TiVC₂ [P4/mmm]
functional: MACE-MPA-0 (machine-learned potential)
bulk modulus B: 314 GPa

ordered Sc₀.₅In₀.₅N [R3̄m]
functional: vdW-DF2
bulk modulus B: 145 GPa

KCaF₃ fluoroperovskite [Pm3̄m]
functional: GGA-PBEsol
bulk modulus B: 53 GPa

Mg₄Ag₄Bi₃Sb [P4̄3m]
functional: GGA-PBEsol
bulk modulus B: 61 GPa

AlBNSb [R3m]
functional: DFT-LDA
bulk modulus B: 121 GPa

zinc-blende ZnSe [F4̄3m], at 2 GPa
functional: GGA-PBEsol
bulk modulus B: 75 GPa
expt.: ZnSe (F-43m) at ambient pressure: bulk modulus 61.8 GPa

bcc Ba
functional: GGA-PBEsol
bulk modulus B: 9 GPa
expt.: bulk modulus 9.61 GPa (298 K)

ordered Sc₀.₅Ga₀.₅N [P3m1]
functional: GGA-PBEsol
bulk modulus B: 157 GPa

Zr₂TaNbN₄ [P6̄m2]
functional: r²SCAN
bulk modulus B: 297 GPa

B2 OsAl
functional: PET-OMAD-S (machine-learned potential)
bulk modulus B: 237 GPa

scheelite ZrGeO₄
functional: GGA-PBEsol
bulk modulus B: 224 GPa
expt.: bulk modulus 238 GPa (high-pressure angle-dispersive powder X-ray diffraction)

Al₂ScInN₄ [R3̄m]
functional: GGA-PBEsol
bulk modulus B: 224 GPa

ordered Ga₀.₅Al₀.₅N [R3m], +0.8% biaxial strain in the (0001) plane
functional: GGA-PBEsol
bulk modulus B: 185 GPa

Ge₂SiC [P4̄m2], -2% uniaxial strain along [001]
functional: GGA-PBEsol
bulk modulus B: 116 GPa

TlBiS₂ [R3̄m], at 4 GPa
functional: PET-OMAD-S (machine-learned potential)
bulk modulus B: 63 GPa
expt.: TlBiS2 (R-3m): bulk modulus 37.65 GPa (powder, equation of state under pressure)

LaRhGa₃ [I4mm]
functional: r²SCAN
bulk modulus B: 92 GPa

Au [Fm3̄m], at 3 GPa
functional: GGA-PBEsol
bulk modulus B: 194 GPa
expt.: Au (fcc, Fm-3m) at ambient pressure: bulk modulus 167 GPa (ultrasonic)

TaNbMoC₂ [R3m]
functional: GGA-PBEsol
bulk modulus B: 290 GPa

half-Heusler MgCuBi [F-43m]
functional: PET-OMAD-S (machine-learned potential)
bulk modulus B: 59 GPa

Ruddlesden-Popper Ba₂ZrO₄
functional: GGA-PBEsol
bulk modulus B: 119 GPa

LaZn₅ [P6/mmm]
functional: PET-OMAD-S (machine-learned potential)
bulk modulus B: 78 GPa

NbVC₂ [P6̄m2]
functional: PET-OMat-S (machine-learned potential)
bulk modulus B: 222 GPa

2H-SiC [P6₃mc], +1.6% biaxial strain in the (11-20) plane
functional: GGA-PBEsol
bulk modulus B: 200 GPa
expt.: unstrained SiC (β (cubic), F-43m): bulk modulus 224 GPa

Na₃Y₂LuS₆ [C2/m]
functional: GGA-PBEsol
bulk modulus B: 50 GPa

zinc-blende GaN
functional: PET-OMAD-S (machine-learned potential)
bulk modulus B: 179 GPa
expt.: GaN (4-coordinated): bulk modulus 189 GPa

Cu₂MoRu [P4/mmm]
functional: PET-MAD-S 1.6 (machine-learned potential)
bulk modulus B: 188 GPa

BaHgO₂ [R3̄m], -0.5% biaxial strain in the (0001) plane
functional: GGA-PBEsol
bulk modulus B: 53 GPa

ordered AlAs₀.₅P₀.₅ [P3m1]
functional: GGA-PBEsol
bulk modulus B: 79 GPa

B2 RhAl [Pm3̄m], at 6 GPa
functional: DFT-LDA
bulk modulus B: 254 GPa

CaCuSe₂ [P4/mmm]
functional: r²SCAN
bulk modulus B: 56 GPa

delafossite AgInO2 [R-3m], +1% biaxial strain in the (0001) plane
functional: GGA-PBEsol
bulk modulus B: 119 GPa

Li6BiSb [Pmmn], 2 + 2 superlattice
functional: MACE-MPA-0 (machine-learned potential)
bulk modulus B: 30 GPa